Simulation summary

When orthorhombic AlZn$_5$Ag$_2$ [Pbam, no. 55] (biaxially strained by +3% in the (010) plane) is calculated with PBEsol, the atomic volume is 15.4 Å3/atom.
We ran SOGGA on Cu2InGa4 [C2/m] and found that its atomic volume is 16.6 Å3/atom.
When triclinic Hg$_2$Cu$_4$SiGeS$_4$Se$_4$ [P1, no. 1] (biaxially strained by -0.8% in the (010) plane) is calculated with r2SCAN, the atomic volume is 21.0 Å3/atom.
We ran MACE-MPA-0 (machine-learned potential) on orthorhombic Hf$_4$N [Cmce, no. 64] (at p = 7.5 GPa) and found that its atomic volume is 17.7 Å3/atom.
We ran MACE-MPA-0 (machine-learned potential) on rhombohedral PdCoO$_3$ [R3c, no. 161] (R3 atomic arrangement with 100% mixed pairs) and found that its atomic volume is 10.9 Å3/atom.
When rhombohedral B$_3$N$_2$As [R32, no. 155] is calculated with rVV10, the atomic volume is 13.4 Å3/atom.
We ran r2SCAN on hexagonal GaTi$_6$Si [P$\bar{6}$m2, no. 187] and found that its atomic volume is 15.8 Å3/atom.
We ran HSE06 on CuAl2-type In$_2$Ag (uniaxial strain ε = +1.5% along [001]) and found that its atomic volume is 22.7 Å3/atom. In the lab, unstrained In2Ag (I4/mcm) shows a volume of 22.17 Å³/atom (diffraction).
We ran r2SCAN on tetragonal ZnNi$_2$Co [P4mm, no. 99] and found that its atomic volume is 11.2 Å3/atom.
When chalcopyrite InAgTe$_2$ (biaxially strained by +1% in the (100) plane) is calculated with PBEsol, the atomic volume is 33.2 Å3/atom. In the lab, unstrained InAgTe2 (I-42d) shows a volume of 33.02 Å³/atom (diffraction).
When tetragonal Ge$_5$Si$_3$ [P$\bar{4}$m2, no. 115] is calculated with r2SCAN, the atomic volume is 21.7 Å3/atom.
We ran HSE06 on cubic Cu$_3$Ta [Fm$\bar{3}$m, no. 225] and found that its atomic volume is 13.2 Å3/atom.
When rhombohedral AlIn$_2$NiO$_6$ [R3, no. 146] is calculated with r2SCAN, the atomic volume is 10.4 Å3/atom.
We ran SevenNet-0 (machine-learned potential) on Gd2S3-type Y2O3 [Pnma] and found that its atomic volume is 13.1 Å3/atom. Measurements on Y2O3 (Ia-3) find a volume of 14.91 Å³/atom (diffraction).
We ran HISS on TiTa5Ge3 [R3] and found that its atomic volume is 17.7 Å3/atom.
We ran PBEsol on triclinic AuK$_2$I$_3$Br$_2$ [P$\bar{1}$, no. 2] and found that its atomic volume is 37.2 Å3/atom.
We ran MS1 on tetragonal SnAlFe [I4mm, no. 107] and found that its atomic volume is 15.5 Å3/atom.
We ran r2SCAN on tetragonal Al$_4$InP$_4$As [I$\bar{4}$, no. 82] and found that its atomic volume is 21.9 Å3/atom.
When Hf3ZrNi4Ga2Sb2 [C2] (+1.2% uniaxial strain along [001]) is calculated with PBEsol, the atomic volume is 17.5 Å3/atom.
We ran r2SCAN on cubic Rb$_2$SiH$_6$ [Fm$\bar{3}$m, no. 225] (biaxially strained by -2% in the (111) plane) and found that its atomic volume is 14.4 Å3/atom.
We ran r2SCAN on orthorhombic Pt$_6$HfY [Cmmm, no. 65] (P4/mmm ordering) and found that its atomic volume is 16.6 Å3/atom.
When trigonal Al$_4$In$_2$P$_3$Sb$_3$ [P3m1, no. 156] (biaxially strained by -1% in the (0001) plane) is calculated with PET-MAD-S 1.6 (machine-learned potential), the atomic volume is 26.1 Å3/atom.
We ran r2SCAN on monoclinic Ge$_3$Si$_2$C [Cm, no. 8] (at p = 12 GPa) and found that its atomic volume is 16.0 Å3/atom.
When C17H15NO4 [P1] (-2% biaxial strain in the (001) plane) is calculated with rVV10, the atomic volume is 9.2 Å3/atom. As measured, unstrained C17H15NO4 (P1) has a volume of 10.02 Å³/atom (293 K, diffraction).
When tetragonal PbCoZrLi [P4/nmm, no. 129] is calculated with PET-OMat-S (machine-learned potential), the atomic volume is 17.4 Å3/atom.
We ran r2SCAN on tetragonal ZnTl$_2$F$_4$ [I4/mmm, no. 139] (biaxially strained by +1% in the (001) plane) and found that its atomic volume is 16.9 Å3/atom.
When orthorhombic Co$_4$Zr$_3$Si$_4$ [Immm, no. 71] (biaxially strained by -1.6% in the (001) plane) is calculated with PET-MAD-S 1.6 (machine-learned potential), the atomic volume is 13.6 Å3/atom.
When C11H7N [P21] (+2.25% biaxial strain in the (001) plane) is calculated with rVV10, the atomic volume is 10.2 Å3/atom. As measured, unstrained C11H7N (P21) has a volume of 10.20 Å³/atom (100 K, diffraction).
We ran r2SCAN on tetragonal AlGa$_2$As$_3$ [I$\bar{4}$m2, no. 119] (biaxially strained by -2.4% in the (001) plane) and found that its atomic volume is 22.2 Å3/atom.
We ran r2SCAN on monoclinic Nb$_3$TaGa$_4$O$_{16}$ [C2, no. 5] and found that its atomic volume is 10.6 Å3/atom.
When orthorhombic FeCrH [Pmma, no. 51] (biaxially strained by +1.5% in the (100) plane) is calculated with PET-MAD-S 1.6 (machine-learned potential), the atomic volume is 7.8 Å3/atom.
We ran r2SCAN+rVV10 on hexagonal PdTiSc [P$\bar{6}$2m, no. 189] and found that its atomic volume is 18.5 Å3/atom.